Simulation summary

Formula & Space group & Case & Functional & Volume per atom [Å3/atom] & observed \\
\hline
titanite-type CaGe$_2$O$_5$ & No. 15 & +1% biaxial strain in the (001) plane & SevenNet-0 (machine-learned potential) & 12.0 & unstrained CaGe2O5 (P1): volume = 11.28 Å³/atom (diffraction) \\
GaB$_3$As$_2$BiSb & No. 8 & - & PET-OMat-S (machine-learned potential) & 19.4 & - \\
BeCu$_2$SnTe$_4$ & No. 82 & -2.4% uniaxial strain along [100] & SCAN+rVV10 & 26.3 & - \\
VMo$_2$N$_3$ & No. 155 & - & HSE12 & 9.3 & - \\
ZrTiSe$_4$ & No. 10 & - & rVV10 & 24.2 & volume = 23.13 Å³/atom (diffraction) \\
Hf$_3$Co$_2$In$_3$ & No. 189 & - & MACE-MPA-0 (machine-learned potential) & 18.5 & - \\
Au & Fm-3m & - & MACE-MPA-0 (machine-learned potential) & 18.1 & volume = 16.96 Å³/atom (diffraction) \\
Ta$_2$ZrCN$_2$ & No. 6 & - & DFT-PBEsol & 12.1 & - \\
rhombohedral bismuth telluride & - & - & vdW-DF-C09 & 34.5 & volume = 33.95 Å³/atom (diffraction) \\
Ti$_2$Ru$_3$RhAl$_2$ & No. 119 & - & PET-MAD-S 1.6 (machine-learned potential) & 13.9 & - \\
TiCoAg & I4mm & - & DFT-r2SCAN & 14.4 & - \\
Ca$_2$Ga$_3$Si & No. 8 & - & PET-OMAD-S (machine-learned potential) & 20.0 & - \\